First-principles data

compound	symmetry	system	functional	volume [Å³/atom]	expt.
monoclinic Mg7Hg8ZnO16	#12	-	r2SCANh	13.2	-
orthorhombic Ba3Ag4Cd4	#71	-	DFT (r2SCAN)	29.5	-
cubic HoIn	#221	-	DFT (r2SCAN)	25.8	volume 26.88 Å³/atom (diffraction)
orthorhombic Tl2Cu2GeSe4	#42	-	r2SCAN+rVV10	23.4	-
Ba2ZnWO6	Fm-3m	-	DFT (r2SCAN)	13.4	volume 13.37 Å³/atom (diffraction)
cubic Rh7Ga	#225	-	DFT (r2SCAN)	13.7	-
Ag8Hg8MnSb7Se16	P1	-	r2SCAN+rVV10	26.9	-
tetragonal GaCrTeO6	#102	-	DFT (r2SCAN)	10.4	-
monoclinic CaLaMgTaO6	#7	-	DFT (r2SCAN)	12.3	-
cubic MgHg3Te4	#215	-	r2SCAN+rVV10	34.4	-
orthorhombic LaCd3As3	#40	-	DFT (r2SCAN)	26.4	-
tetragonal Pt3Cu2	#139	spin polarization neglected	DFT (r2SCAN)	13.8	-